DFT results

V6As5P in P-62m, at 3 GPa by PBEsol -> cell length a 5.488 Å, c 6.479 Å, theoretical density 6.987 g cm⁻³, average distance from each atom to its closest neighbor 2.409 Å, shortest V nearest-neighbour distance 2.378 Å, longest V bond length in the first coordination shell 2.484 Å
α-LiFeO2-type lithium indate, uniaxial strain ε = +1% along [001] by PBEsol -> cell length a 4.325 Å, c 9.377 Å, theoretical density 5.823 g cm⁻³, average distance from each atom to its closest neighbor 2.168 Å, shortest O nearest-neighbour distance 2.168 Å, longest O bond length in the first coordination shell 2.183 Å [expt.: unstrained LiInO2 (I41/amd): a = 4.312, c = 9.342 Å (single crystal, diffraction)]
cubic ordered Sn0.5Si0.5O2 in F-43m, under 1.5 GPa by PBEsol -> cell length a 8.096 Å, theoretical density 2.638 g cm⁻³, average distance from each atom to its closest neighbor 1.657 Å
trigonal ordered ZnS0.5Se0.25Te0.25 in P3m1, P3m1-type order, 20% pairs of dissimilar atoms by PBEsol -> cell length a 3.957 Å, c 13.01 Å, theoretical density 5.010 g cm⁻³, average distance from each atom to its closest neighbor 2.383 Å
tetragonal O5 Sb1 Ta1 in I4mm, under 3 GPa by PBE -> cell length a 5.306 Å, c 9.124 Å, theoretical density 4.949 g cm⁻³, average distance from each atom to its closest neighbor 1.894 Å, shortest Ta nearest-neighbour distance 1.852 Å, longest Ta bond length in the first coordination shell 1.926 Å
MgMn6Ga2Sn4 in P6/mmm by PBE -> cell length a 5.359 Å, c 8.771 Å
Co2NiSi6 in Immm, at 15 GPa by PBE -> cell length a 3.707 Å, lattice parameter b 5.245 Å, c 11.11 Å, theoretical density 5.304 g cm⁻³, average distance from each atom to its closest neighbor 2.262 Å, shortest Ni nearest-neighbour distance 2.279 Å
Ti2Ni2GeSi in P21/m, -0.5% biaxial strain in the (010) plane by r²SCAN -> cell length a 6.153 Å, lattice parameter b 3.697 Å, c 7.008 Å, theoretical density 6.539 g cm⁻³, average distance from each atom to its closest neighbor 2.404 Å, shortest Ni nearest-neighbour distance 2.285 Å
Bi1 In1 Sb2 Te6, two-dimensional (2D) nanosheet by PBEsol -> cell length a 4.259 Å, lattice parameter b 7.343 Å, average distance from each atom to its closest neighbor 2.976 Å, separation of the outermost nuclei along the surface normal 7.340 Å, shortest Bi nearest-neighbour distance 2.977 Å, longest Bi bond length in the first coordination shell 3.224 Å
tetragonal Hf1 N3 Nb1 Zr1 in I4mm by PBEsol -> cell length a 3.162 Å, c 13.48 Å, theoretical density 9.973 g cm⁻³, average distance from each atom to its closest neighbor 2.204 Å, shortest Zr nearest-neighbour distance 2.188 Å, longest Zr bond length in the first coordination shell 2.331 Å
β-trisilicon tetranitride, under 6 GPa by PBEsol -> cell length a 7.585 Å, c 2.898 Å, theoretical density 3.226 g cm⁻³, average distance from each atom to its closest neighbor 1.728 Å, shortest N nearest-neighbour distance 1.725 Å, longest N bond length in the first coordination shell 1.734 Å [expt.: Si3N4 (P63/m) at ambient pressure: a = 7.607, c = 2.911 Å; Si3N4 (β, P63/m) at ambient pressure: density 3.1 g/cm³ (ceramic, hot-pressed)]
rhombohedral Cr2Te3 (dichromium tritelluride) in R-3, biaxially strained by -1% in the (11-20) plane by PBEsol -> cell length a 6.730 Å, c 17.74 Å, theoretical density 6.912 g cm⁻³, average distance from each atom to its closest neighbor 2.673 Å, shortest Cr nearest-neighbour distance 2.667 Å, longest Cr bond length in the first coordination shell 3.026 Å [expt.: unstrained Cr2Te3 (P-31c): density 7 g/cm³]